DFT results

Zn2HgCdS4 (Pm) / DFT (PBEsol) (remark: doubtful) / mean electronic relative permittivity: 7.319 / long-wavelength refractive index (mean over directions): 2.705
AgC4N3 (Ima2) / r2SCAN+D3(BJ) / onset of strong absorption (10 per μm): 3.914 eV / reflectance at 589 nm: 11.67 % / refractive index at 589 nm: 2.038 / extinction coefficient at 589 nm: 0.000 / refractive index at 193 nm: 1.144 / extinction coefficient at 193 nm: 0.663
SnCdAg2S2Se2 (Aem2) / DFT (r2SCAN) / volume: 26.5 Å³ per atom
NbCoCu4 (F-43m), on the lattice of NbIrCu4 / DFT (PBEsol) / bulk modulus: 166 GPa
Al8P5Sb3 (Amm2) / DD-r2SCANH / calculated smallest direct gap: 1.596 eV
CoVGe (Pnma), +2% equibiaxial strain in (100) / DFT (r2SCAN) / density of states within about 0.4 eV of the Fermi level: 0.880 states/eV per atom / mean in-plane stress, positive in tension: 6.728 GPa
L10 PtCo (P4/mmm), under uniaxial strain of +1% in the [001] direction, other dimensions fixed / optB88-vdW / calculated band gap: 0.00 eV [observed: unstrained PtCo (phase not stated): band gap 0 eV (metallic, no gap)]
NiZn5Se8 (F-43m) / DFT (PBEsol) / volume: 20.3 Å³ per atom
AlS (Pnnm) / DFT (r2SCAN) / volume: 23.2 Å³ per atom
Mg5Se4Te (I4/mmm) / DFT (PBEsol) (remark: doubtful) / mean electron effective mass: 0.30 electron masses
Zr2Co2Sn (P4/mbm), +3% uniaxial strain along [001] / MACE-MPA-0 (machine-learned potential) / energy relative to the unstrained cell: 3.630 meV/atom / uniaxial stress, positive in tension: 2.104 GPa
Heusler InNi2U / DFT (PBEsol) / density of states within about 0.2 eV of the Fermi level: 1.501 states/eV per atom / mean Fermi velocity: 1.888 10⁵ m/s
RbSeO2F (P2_1/m), -0.8% equibiaxial strain in (001) / HSE03 / calculated band gap: 4.90 eV
U3Si (I4/mmm) / DFT (PBEsol) / volume: 18.4 Å³ per atom [observed: U3Si (Pm-3m): volume 20.52 Å³/atom (diffraction)]
kyanite (Al2SiO5) (P-1) / hybrid DFT (HSE06) / calculated smallest direct gap: 7.838 eV [observed: band gap 9.4 eV (kyanite, 300 K, normal-incidence specular reflectance)]
AgAuCl4 (C2/m) / PET-MAD-S 1.6+D3(BJ) (machine-learned potential) (remark: without LO-TO splitting) / highest zone-center phonon frequency: 334 cm⁻¹
C (I4/mmm) / HSE06+D3(BJ) / density of states within about 0.2 eV of the Fermi level: 0.266 states/eV per atom / mean Fermi velocity: 13.38 10⁵ m/s
SbS2H (R3m) / HSE12s+SOC / calculated band gap: 0.00 eV
In4Zr4TiHf (P4/m) / hybrid DFT (HSE06) / formation energy: -0.23 eV per atom
Mn2PdPtFe6 (P4mm) / MACE-MPA-0 (machine-learned potential) (remark: without LO-TO splitting) / highest zone-center phonon frequency: 216 cm⁻¹
AgAsF4 (Pmn2_1) / DFT (PBEsol) (remark: doubtful) / hole mass (harmonic mean over directions): 4.360 m_e
perovskite TiFeO3 (Pnma) / M06-2X (remark: not the ground state) / net magnetic moment: 0.80 μB per atom
Co2AlSi2 (P-3m1), -3% biaxial strain in the (0001) plane / DFT (PBEsol) / volume: 11.5 Å³ per atom
ZrHf3S3Se5 (Cm) / DFT (r2SCAN) / calculated band gap: 0.85 eV